## LaRhIrSi2 (space group I-4m2)
r2SCAN results
interband ε2 (3 eV): 13
interband ε2 (5 eV): 9.3

## CaFe<sub>5</sub>O<sub>7</sub> (space group No. 63)
HSE06 results
sizes of the largest moments within atomic spheres (Fe): 3.87 μB
sizes of the largest moments within atomic spheres (O): 0.16 μB

## CsPdRhF6 (space group Imma)
r2SCAN results
mean Bader basin volume (Cs): 39.0 Å³
mean Bader basin volume (Pd): 14.9 Å³
mean Bader basin volume (Rh): 12.2 Å³
mean Bader basin volume (F): 14.4 Å³

## ZrCoP (space group No. 11)
HSE06 results
calculated band gap: 0.0 eV

## Cs<sub>2</sub>Sc<sub>2</sub>ZrSe<sub>6</sub> (space group No. 12)
HSE06 results
calculated band gap: 1.9 eV

## Li<sub>4</sub>(O<sub>2</sub>)<sub>3</sub> (space group No. 9)
r2SCAN results
calculated band gap: 0.0 eV

## Ca3Ga9Ge2 (space group Immm)
r2SCAN results
permittivity at 633 nm (ε1): -7.8
permittivity at 633 nm (ε2): 25

## CaMg2Pd2 (space group P4/mbm)
r2SCAN results
bulk modulus: 70 GPa

## L12 Ti<sub>3</sub>Hg
r2SCAN results
unscreened plasma energy of free electrons: 3.17 eV
lowest plasmon: 13.74 eV
plasmonic quality −ε1/ε2 at 633 nm: 0.22
sunlight absorbed by an opaque piece: 45 %
daylight through a 10 nm film: 29 %
mean interband ε2 from 800 to 2500 nm: 32

## La<sub>4</sub>Sn<sub>2</sub>O (space group No. 11)
r2SCAN results
mean Bader basin volume (La): 26.8 Å³
mean Bader basin volume (Sn): 46.5 Å³
mean Bader basin volume (O): 13.8 Å³

## In<sub>8</sub>Bi<sub>3</sub> (space group No. 12)
r2SCAN+rVV10 results
resistivity times mean free path along worst axis: 12.2 ×10⁻¹⁶ Ω m²

## Ba<sub>2</sub>SrUAs<sub>4</sub> (space group No. 10)
r2SCAN+rVV10 results
nearest neighbours (U–As): 2.74 Å
nearest neighbours (Sr–As): 3.11 Å
nearest neighbours (Ba–As): 3.22 Å

## Tl<sub>3</sub>SbCl<sub>6</sub> (space group No. 14)
r2SCAN+rVV10 results
field gradient Vzz (Sb): -1.14 ×10²¹ V/m²
field gradient's asymmetry (Sb): 0.19
quadrupole coupling size (Sb): 14.9 MHz
highest NQR line (Sb): 4.44 MHz

## Mg4AlB10 (space group P6/mmm)
r2SCAN results
shear modulus: 131 GPa
Young's modulus: 310 GPa
Poisson ratio: 0.18
density: 2.77 g/cm³
hydrostatic bulk modulus: 158 GPa
universal anisotropy index: 1.8

## PuFe2GeC (space group Cmcm), 57Fe Mössbauer spectrum
r2SCAN results
isomer shift against α-iron (Fe): 0.12 mm/s
quadrupole splitting (Fe): -0.77 mm/s
field gradient Vzz (Fe): -4.34 ×10²¹ V/m²
field gradient's asymmetry (Fe): 0.64
spin moment in atomic sphere (Fe): 2.07 μB

## La5As4N (space group I4)
r2SCAN+rVV10 results
mean Bader charge (La): 1.68 e
mean Bader charge (As): -1.66 e
mean Bader charge (N): -1.78 e

## CsKTl<sub>2</sub>Te<sub>2</sub> (space group No. 164)
HSE06 results
calculated band gap: 1.8 eV

## hexagonal cadmium telluride
GW (G0W0@r2SCAN) results
calculated band gap: 1.9 eV
measured: CdTe (P63mc): band gap 1.47 eV (film, UV-Vis absorption)

## Ca2AgAu4Al3 (space group P-4m2)
r2SCAN results
states at the Fermi level per eV per atom of its element (Ca 3d): 0.40
states at the Fermi level per eV per atom of its element (Ag 4d): 0.053
states at the Fermi level per eV per atom of its element (Au 5d): 0.091
states at the Fermi level per eV per atom of its element (Al 3p): 0.62

## Li<sub>2</sub>Ag(CO<sub>3</sub>)<sub>2</sub> (space group No. 2)
r2SCAN results
energy of formation: -1.5 eV/atom

## SrNiRuAs<sub>2</sub> (space group No. 119)
r2SCAN results
states at the Fermi level: 0.64 per eV per atom

## LaTiN2 (space group Pmmn)
r2SCAN results
unscreened plasma energy of free electrons: 3.61 eV
least unscreened plasma energy over polarisations: 3.09 eV
lowest plasmon: 12.60 eV
plasmonic quality −ε1/ε2 at 633 nm: 0.03
sunlight absorbed by an opaque piece: 59 %
daylight through a 10 nm film: 67 %

## Mg2SiO4 (space group Fddd)
r2SCAN results
bulk modulus: 133 GPa
measured: Mg2SiO4 (forsterite (olivine), Pnma): bulk modulus 129.5 GPa (single crystal, 298 K, adiabatic)

## CsPuSnTe<sub>3</sub> (space group No. 11)
r2SCAN+rVV10 results
field gradient Vzz (Cs): -4.86 ×10²¹ V/m²
field gradient's asymmetry (Cs): 0.20
quadrupole coupling size (Cs): 0.403 MHz
highest NQR line (Cs): 0.086 MHz
field gradient Vzz (Sn): -9.58 ×10²¹ V/m²
field gradient's asymmetry (Sn): 0.41